Calculated properties

At the r2SCAN+rVV10 level, RbBaBiSnTe4Se (space group Cmc21) shows a ΔEf of -0.91 eV per atom.
As measured, Fe3Al (Fm-3m) has an ordered moment of 2.18 μB (for Fe, the larger of two Fe sites' moments) and a saturation magnetisation of 1.1 T (293 K). According to DFT (r2SCAN), Fe3Al (space group P63/mmc) has a highest magnetic moment on any atom of 2.60 μB, a magnetization of 1.75 T, a spin polarization ratio at the Fermi energy (absolute value) of 23 % and a magnetic energy difference ΔE = E_other − EFM (lowest-energy other order) of 55 meV per magnetic atom.
At the DFT (r2SCAN) level, Ti3CN (space group Imm2) shows a ΔEf of -1.29 eV per atom.
According to rev-vdW-DF2, AuClF (space group I-42d) has a D_calc of 6.64 g/cm^3.
At the r2SCAN+U level, Rb2CrO3 (space group Pbcn) (remark: the magnetic order is undecided) shows a highest magnetic moment on any atom of 1.59 μB, a magnetization of 0.23 T and a magnetic energy difference ΔE = E_other − EFM (lowest-energy other order) of 0.0 meV per magnetic atom.
According to DFT (r2SCAN), Na2Mn(SO4)F2 (space group C2/m) (element: Na) has an energy above hull (E_hull) of the Na-free host framework of 10 meV/atom.
At the DFT (PBE) level, La2IrIn (space group Fm-3m) shows a ΔEf of -0.41 eV per atom.
According to DFT (r2SCAN), Ta4VC5 (space group I4/mmm) has a ΔEf of -0.64 eV per atom.
According to r2SCAN+U, La2MnFeO6 (space group P-1) has a ΔEf of -2.91 eV per atom.
According to DFT (r2SCAN), Sc3NiSi5 (space group Cmmm) has a D_calc of 3.75 g/cm^3, an E_compound − E_competing phases of 9 meV/atom, a cohesion energy of 5.18 eV per atom and a DOS at the Fermi level of 0.37 per eV per atom.
According to DFT (PBE), magnesium wolframate (space group C2/m) has a net spin moment of 0.00 Bohr magnetons per atom.
According to r2SCAN+rVV10, TiTaTe4 (space group P-31m) has a net spin moment of 0.03 Bohr magnetons per atom.
At the r2SCAN+rVV10 level, LiTiCl4 (space group I-4m2) shows a net spin moment of 0.00 Bohr magnetons per atom.
According to r2SCAN+rVV10, KCrBr3 (space group P-1) has a highest magnetic moment on any atom of 3.53 μB, a magnetization of 0.00 T and a magnetic energy difference ΔE = E_other − EFM (lowest-energy other order) of -6.3 meV per magnetic atom.
At the DFT (PBE) level, TiCuAl (space group Cmcm) shows a highest magnetic moment on any atom of 0.79 μB, a magnetization of 0.29 T, a spin polarization ratio at the Fermi energy (absolute value) of 18 % and a magnetic energy difference ΔE = E_other − EFM (lowest-energy other order) of 13 meV per magnetic atom.
When BPS4 (alloy, Ibam) is measured, the band gap is 3.3 eV (UV-vis-NIR spectroscopy). According to hybrid DFT (HSE06), boron thiophosphate (space group I-4) has a theoretical energy band gap of 3.40 eV.
According to DFT (r2SCAN), LaNi5Si3 (space group Cmcm) has an atomic volume of 13.9 Å³ per atom.
According to HSEsol, CuSiB6 (space group Pbcn) has a ΔEf of 0.00 eV per atom.
At the DFT (PBE) level, TmPd4In3 (space group Im-3m) shows a D_calc of 10.43 g/cm^3, an E_compound − E_competing phases of 42 meV/atom and a DOS at the Fermi level of 0.44 per eV per atom.
According to r2SCAN+rVV10, MoBr2F2 (space group Cmce) has a ΔEf of -1.61 eV per atom.
At the r2SCAN+rVV10 level, Mn3SnSe5 (space group C2221) shows a net spin moment of 0.00 Bohr magnetons per atom.
At the DD-r2SCANH with spin-orbit coupling level, ordered RbAlSe1.5S0.5 (space group Cm) shows a minimum direct energy gap less the fundamental gap with the dielectric-dependent hybrid DD-r²SCANH of 0.00 eV.
At the DFT (r2SCAN) level, RbLi2F3 (space group Cmc21) shows an optical dielectric constant calculated with r2SCAN of 2.01.
At the DFT (r2SCAN) level, Ti3TaC4 (space group Pm-3m) shows a net spin moment of 0.00 Bohr magnetons per atom.
According to DFT (r2SCAN), VMn6Ir6 (space group Cmmm) (remark: the magnetic order is undecided) has a net spin moment of 0.00 Bohr magnetons per atom.
According to DFT (r2SCAN), BaSrV2O6 (space group Fm-3m) has a D_calc of 5.96 g/cm^3, a cohesion energy of 6.01 eV per atom and a DOS at the Fermi level of 0.282 per eV per atom.
When BeCO3 (phase not stated) is measured, the formation enthalpy is -245 kcal/mol (298.15 K). According to hybrid DFT (HSE06), BeCO3 (space group P-6) has a ΔEf of -1.87 eV per atom.
According to r2SCAN+rVV10 with independent particles and HSE06's gap, CdAs (space group P42/mnm) (gap: HSE06, wavelength: 589, thickness: 500) has an independent-particle electronic dielectric constant of 14.28.
At the hybrid DFT (HSE06) level, ZnMoN2 (space group R3m) shows a theoretical energy band gap of 0.22 eV.
At the DFT (r2SCAN) level, Co8Ni3Cu3 (space group P4/mmm) shows an atomic volume of 10.9 Å³ per atom.
According to hybrid DFT (HSE06), RbTlBr3 (space group C2/m) has a theoretical smallest direct band-gap energy Eg,dir of 2.41 eV.
According to r2SCAN+U, Li4Fe5(PO4)6 (space group P-1) has a magnetic energy difference ΔE = E_other − EFM (lowest-energy other order) of -13.7 meV per magnetic atom.